First-principles data

When B4Fe3Ni [Imm2, #44] (ε_biax = +2.4% in the (010) plane, all other strains zero) is calculated with PBEsol, the calculated energy band gap is 0.00 eV.

We ran LDA on GeSnTe2 [R-3m, #166] (under biaxial strain of +3.6% in the (0001) plane) and found that its calculated energy band gap is 0.00 eV.

We ran RPBE on N5Ti2VW2 [I4mm, #107] (fixed Ti2Nb2VN5 cell) and found that its calculated energy band gap is 0.00 eV.

We ran PBEsol on O4TaY [P-4m2, #115] and found that its calculated energy band gap is 2.32 eV. As measured, O4TaY (phase not stated) has an optical gap of 5.1 eV (undoped, absorption and luminescence spectra).

We ran PBE0 on spinel ZnCr2S4 [Fd-3m] (-1.5% uniaxial strain along [001], other dimensions held) and found that its calculated energy band gap is 2.32 eV.

We ran LDA on InScO3 [R3c] (at 20 GPa) and found that its calculated energy band gap is 3.25 eV.

When MoSe4W [P-6m2, #187] (under biaxial strain of +2.4% in the (0001) plane) is calculated with LDA (VWN), the calculated energy band gap is 0.69 eV. In the lab, Mo0.5W0.5Se2 (monolayer, P63/mmc) shows an optical gap of 1.65 eV (monolayer, 12 K, photoluminescence).

We ran PBEsol on ScAlO3 [R32] (on the lattice of ScGaO3) and found that its calculated energy band gap is 4.24 eV.

When Ge3O8Sn3Zn2 [P4mm, #99] is calculated with HSE06@PBE, the calculated energy band gap is 1.58 eV.

We ran r2SCAN+SOC on an atomically thin sheet of I2Te2Y and found that its calculated energy band gap is 1.25 eV.

We ran PBE0@PBE on Bi2Mg2Sr [P-3m1, #164] (+1.2% uniaxial deformation along [11-20]) and found that its calculated energy band gap is 1.68 eV.

When NiPdSi [F-43m, #216] is calculated with PBEsol, the calculated energy band gap is 0.00 eV.

When Si7Ge [P-43m] is calculated with HSE06, the calculated energy band gap is 0.98 eV.

We ran HSE06@PBE on CuPt-ordered AsGa2P (-1.5% uniaxial deformation along [0001]) and found that its calculated energy band gap is 1.52 eV. In the lab, unstrained GaP0.5As0.5 (alloy, F-43m) shows a band gap of 2.05 eV.

When MoReS8W2 [P-6m2, #187] (at 1 GPa) is calculated with LDA, the calculated energy band gap is 0.00 eV.

We ran HSE06@PBE on Mg5ZnO6 [Cmmm] (at 5 GPa) and found that its calculated energy band gap is 4.95 eV.